We ran GGA-PBE on TaWMo (Cmmm) and found that its volume per atom is 16.6 Å³/atom.
We ran GGA-PBE on tetragonal niobium oxyphosphate (P4/nmm, #129) and found that its volume per atom is 12.7 Å³/atom. Experimentally, NbPO5 (P4/n) has a volume of 11.97 Å³/atom (298 K, diffraction).
We ran PET-OMAD-S (machine-learned potential) on orthorhombic PdNiSi2 (Pmn21, #31) and found that its volume per atom is 13.3 Å³/atom.
When cubic YHfNi4 (F-43m, #216) is calculated with SevenNet-0 (machine-learned potential), the volume per atom is 14.5 Å³/atom.
We ran DFT-LDA on monoclinic VHfS4 (P2/m, #10) (remark: doubtful) and found that its volume per atom is 17.7 Å³/atom.
We ran DFT-LDA on tetragonal lanthanum aluminum germanide (I41md, #109) and found that its volume per atom is 22.2 Å³/atom. Experiment gives it a volume of 23.23 Å³/atom (diffraction).
When hexagonal GaVC2 (P63mc, #186) is calculated with PET-MAD-S 1.6 (machine-learned potential), the volume per atom is 12.0 Å³/atom.
We ran GGA-PBEsol on rock-salt lead selenide and found that its volume per atom is 28.4 Å³/atom. Measurements on it find a volume of 28.67 Å³/atom (298 K, diffraction).
We ran GGA-PBE on tetragonal ordered Zn0.5Cd0.5O (P-4m2, #115) and found that its volume per atom is 14.5 Å³/atom.
We ran MACE-MPA-0 (machine-learned potential) on monoclinic AlIn2Ga3As6 (Cm, #8) and found that its volume per atom is 25.6 Å³/atom.
When monoclinic ordered Ga0.5Al0.5As0.75P0.25 (Pm, #6) is calculated with GGA-PBEsol, the volume per atom is 22.1 Å³/atom.
When trigonal TaMoCN (P3m1, #156) is calculated with PET-OMat-S (machine-learned potential), the volume per atom is 10.8 Å³/atom.
When wurtzite indium phosphide is calculated with GGA-PBEsol, the volume per atom is 25.3 Å³/atom. As measured, InP (F-43m) has a volume of 25.27 Å³/atom (diffraction).
When tetragonal CaPb (P4/mmm, #123) is calculated with GGA-PBEsol, the volume per atom is 28.7 Å³/atom.
When HfTaNb2N4 (P3m1) is calculated with PET-MAD-S 1.6 (machine-learned potential), the volume per atom is 10.8 Å³/atom.
When orthorhombic titanium orthosilicate (Pmc21, #26) is calculated with rev-vdW-DF2, the volume per atom is 17.5 Å³/atom.